Cu3Au-type Pt3Pb: theory against experiment

Volume: calculated: rSCAN 17.17 Å³/atom; PET-MAD-S 1.6 (machine-learned potential) 17.34 Å³/atom; LAK 18.35 Å³/atom; MS-B86bl 16.83 Å³/atom; HSE06 16.95 Å³/atom; LDA 16.48 Å³/atom; OFR2 16.93 Å³/atom; PW91 17.87 Å³/atom; PBE 17.61 Å³/atom; mBEEF 16.52 Å³/atom; HISS+SOC 16.7 Å³/atom; r2SCAN 17.15 Å³/atom; vdW-DF2 19.84 Å³/atom; PBEsol 16.83 Å³/atom | expt.: 16.71 Å³/atom (diffraction)
Lattice constant a: calculated: PBE 4.129 Å; PBEsol 4.068 Å; r2SCAN 4.093 Å | expt.: 4.05 Å (AuCu3 I type (L1_2)); 4.04 Å (L1_2 (AuCu3 type))